Computed values

crystal; space group; system; theory; remark; result; lab value
monoclinic SnPb₄S₅; C2/m, no. 12; -; GW (G0W0@r2SCAN); doubtful; "calculated widest band gap in the vicinity of the Fermi level 0.415 eV; calculated E_LUMO − E_HOMO 0.415 eV"; Pb0.8Sn0.2S (alloy, Pnma): band gap 1.22 eV (295 K, diffuse reflectance)
monoclinic ordered Sc₀.₂₅In₀.₃₇₅Ga₀.₃₇₅N; Cm, no. 8; -; HSE; -; "calculated widest band gap in the vicinity of the Fermi level 2.242 eV; calculated E_LUMO − E_HOMO 2.242 eV"; -
vacancy-ordered double perovskite cesium hexaiodoplatinate; -; -; GGA-PBEsol; -; "calculated widest band gap in the vicinity of the Fermi level 0.357 eV; calculated E_LUMO − E_HOMO 0.357 eV"; optical gap 1.3 eV (powder, UV-vis-NIR with integrating sphere)
beta-iron disilicide; -; -; DD-r2SCANH; -; "calculated widest band gap in the vicinity of the Fermi level 1.220 eV; calculated E_LUMO − E_HOMO 1.220 eV"; band gap 0.85 eV (orthorhombic β, 298 K, direct)
monoclinic ordered Hf₂.₅Zr₀.₅N₂O₃; Cm, no. 8; V_Hf× (site 3 of 5), 32-atom supercell; HSE; -; "calculated widest band gap in the vicinity of the Fermi level 2.660 eV; calculated E_LUMO − E_HOMO 0.870 eV; total spin moment ms of the cell 4 Bohr magnetons; maximum atom-resolved spin moment 1.164 Bohr magnetons"; -
triclinic Ta₂Bi₄O₁₁; P1̄, no. 2; S_O (site 4 of 11), sublattice concentration 1/22; r²SCAN; -; "calculated widest band gap in the vicinity of the Fermi level 3.020 eV; calculated E_LUMO − E_HOMO 3.020 eV"; -
cubic ZrCa₆Se₈; Fm3̄m, no. 225; V_Se× (6-fold site), 30-atom supercell; r2SCAN+D3(BJ); -; "calculated widest band gap in the vicinity of the Fermi level 1.634 eV; calculated E_LUMO − E_HOMO 0.171 eV"; -
CdZn6O7; C2; -; HSE; -; "calculated widest band gap in the vicinity of the Fermi level 2.080 eV; calculated E_LUMO − E_HOMO 2.080 eV"; -
K2TiWN4; I-4; neutral Ti-on-K antisite (site 1 of 2), 40-atom cell; DD-r2SCANH; doubtful; calculated widest band gap in the vicinity of the Fermi level 1.805 eV; -
orthorhombic Sn₂CaS₅; Pmmn, no. 59; V_Ca×, 32-atom supercell; RS-DDH; -; "calculated widest band gap in the vicinity of the Fermi level 1.676 eV; calculated E_LUMO − E_HOMO 1.676 eV; total spin moment ms of the cell 2 Bohr magnetons; maximum atom-resolved spin moment 0.355 Bohr magnetons"; -
monoclinic As₂S₅ (arsenic(V) sulfide); C2/c, no. 15; Se_S (site 2 of 3), sublattice concentration 1/20; HSE06+D3(BJ); -; "calculated widest band gap in the vicinity of the Fermi level 2.084 eV; calculated E_LUMO − E_HOMO 2.084 eV"; undoped As2S5 (amorphous): optical gap 2.2 eV (optical absorption edge)
triclinic Cd₃Pb₄S₅Te₂; P1, no. 1; Te_Pb× (site 2 of 4), 28-atom supercell; HSE; -; "calculated widest band gap in the vicinity of the Fermi level 1.108 eV; calculated E_LUMO − E_HOMO 1.108 eV"; -
tetragonal ordered LiIn₀.₅Ga₀.₅Te₂; I4̄, no. 82; -; r²SCAN; -; "calculated widest band gap in the vicinity of the Fermi level 2.049 eV; calculated E_LUMO − E_HOMO 2.049 eV"; -
monoclinic HfY₂O₅; C2/c, no. 15; V_O× (site 3 of 3), 32-atom supercell; HSE; -; "calculated widest band gap in the vicinity of the Fermi level 3.571 eV; calculated E_LUMO − E_HOMO 2.089 eV"; -
orthorhombic HgCd₂S₂Se; Imm2, no. 44; Cl_Se, sublattice concentration 1/5; HSE; -; "calculated widest band gap in the vicinity of the Fermi level 1.227 eV; calculated E_LUMO − E_HOMO 0.000 eV"; -
monoclinic Sc₂SrTe₄; P2₁/m, no. 11; Ba_Sr, sublattice concentration 1/4; HSE; -; "calculated widest band gap in the vicinity of the Fermi level 0.808 eV; calculated E_LUMO − E_HOMO 0.808 eV"; -
cadmium germanium diphosphide chalcopyrite; -; -; HISS; -; "calculated widest band gap in the vicinity of the Fermi level 2.247 eV; calculated E_LUMO − E_HOMO 2.247 eV"; band gap 1.8 eV
Cs3CdBr5; I4/mcm; Zn substituting for Cd, 1 in 4; HISS; -; "calculated widest band gap in the vicinity of the Fermi level 5.018 eV; calculated E_LUMO − E_HOMO 5.018 eV"; -
rhombohedral AcOH; R3̄m, no. 166; N_O, sublattice concentration 1/8; HSE; -; "calculated widest band gap in the vicinity of the Fermi level 2.196 eV; calculated E_LUMO − E_HOMO 1.583 eV; total spin moment ms of the cell 1 Bohr magnetons"; -
tetragonal BiGaCo₂Nb₂; I4̄2d, no. 122; -; DD-RSH-CAM; -; "calculated widest band gap in the vicinity of the Fermi level 0.858 eV; calculated E_LUMO − E_HOMO 0.858 eV"; -
Cd4ZnSe2Te3; C2; -; HSE; -; "calculated widest band gap in the vicinity of the Fermi level 1.384 eV; calculated E_LUMO − E_HOMO 1.384 eV"; -
ZrHf₂Se₆; -; V_Se× (next to 3 Hf) in a sheet, 27-atom supercell; HSE; -; calculated widest band gap in the vicinity of the Fermi level 1.433 eV; -
monoclinic BiAgSrSe₃; P2₁/m, no. 11; Sb_Bi, sublattice concentration 1/4; HSE; -; "calculated widest band gap in the vicinity of the Fermi level 1.450 eV; calculated E_LUMO − E_HOMO 1.450 eV"; -
monoclinic In₇P₄AsSb₂; Cm, no. 8; -; r2SCAN0; -; "calculated widest band gap in the vicinity of the Fermi level 1.296 eV; calculated E_LUMO − E_HOMO 1.296 eV"; -
tetragonal MnAuCs₂Br₆; I4/mmm, no. 139; Csᵢ×, 30-atom supercell; HSE; -; "calculated widest band gap in the vicinity of the Fermi level 1.686 eV; calculated E_LUMO − E_HOMO 0.000 eV; total spin moment ms of the cell 13 Bohr magnetons; maximum atom-resolved spin moment 4.367 Bohr magnetons"; -
rhombohedral Bi₃SbSeTe₅; R3m, no. 160; I_Se, sublattice concentration 1/4; optB86b-vdW; -; "calculated widest band gap in the vicinity of the Fermi level 0.304 eV; calculated E_LUMO − E_HOMO 0.000 eV"; -
orthorhombic AlGaNiO₄; Imma, no. 74; Ga_Ni×, 28-atom supercell; DFT-LDA; not the ground state; "calculated widest band gap in the vicinity of the Fermi level 0.238 eV; calculated E_LUMO − E_HOMO 0.000 eV"; -
monoclinic ZnCu₂GeS₃Te; Cm, no. 8; -; DD-PBE0+SOC; -; "calculated widest band gap in the vicinity of the Fermi level 0.779 eV; calculated E_LUMO − E_HOMO 0.779 eV"; -
kesterite CZGS; I4̄, no. 82; -; HSE; -; "calculated widest band gap in the vicinity of the Fermi level 1.963 eV; calculated E_LUMO − E_HOMO 1.963 eV"; band gap 2.07 eV (300 K, optical transmission)
tetragonal Al₃PAs₂; I4̄m2, no. 119; -; AM05; -; "calculated widest band gap in the vicinity of the Fermi level 1.405 eV; calculated E_LUMO − E_HOMO 1.405 eV"; -
tetragonal CuBS₂; I4̄2d, no. 122; Rh_Cu, sublattice concentration 1/8; r2SCAN+D3(BJ); -; "calculated widest band gap in the vicinity of the Fermi level 0.869 eV; calculated E_LUMO − E_HOMO 0.279 eV"; undoped CuBS2 (I-42d): band gap 3.61 eV (powder, UV-Vis diffuse reflectance)
trigonal Zn₂HgSe₂Te; P3m1, no. 156; V_Zn× (next to 1 Se and 3 Te), 24-atom supercell; vdW-DF-C09; -; "calculated widest band gap in the vicinity of the Fermi level 0.202 eV; calculated E_LUMO − E_HOMO 0.000 eV"; -